SnC$_{2}$N$_{2}$Se$_{2}$ (P$\bar{1}$) by evGW0@r²SCAN -> calculated energy band gap 3.62 eV
stannite-type copper zinc silicon sulfide, (110) plane strained biaxially by -1.6% by DFT (r2SCAN) -> calculated energy band gap 1.65 eV; vs experiment: unstrained Cu2ZnSiS4 (orthorhombic, wurtzite-derived, Pmn21): band gap 2.94 eV
MnTiCl$_{6}$ (R$\bar{3}$), under +3.38% shear between [11$\bar{2}$0] and [0001] by MS2 -> calculated energy band gap 1.37 eV
Cu2HgSiS4 (I-42m) by WC -> calculated energy band gap 0.36 eV
lithium tantalate (Pnma), under 3 GPa by DD-r²SCANH -> calculated energy band gap 5.08 eV; vs experiment: LiTaO3 (R3c) at ambient pressure: band gap 4.8 eV (powder, UV-vis diffuse reflectance)
ScGaTa$_{2}$O$_{8}$ (Cm) by hybrid DFT (HSE06) -> calculated energy band gap 5.41 eV
Pt$_{2}$Cu$_{4}$Al (R3m), using the Ni$_{2}$Cu$_{4}$Al cell parameters by hybrid DFT (HSE06) -> calculated energy band gap 0.00 eV
digallium triselenide (Pnma) by hybrid DFT (HSE06) -> calculated energy band gap 2.09 eV; vs experiment: Ga2Se3 (phase not stated): band gap 2.0 eV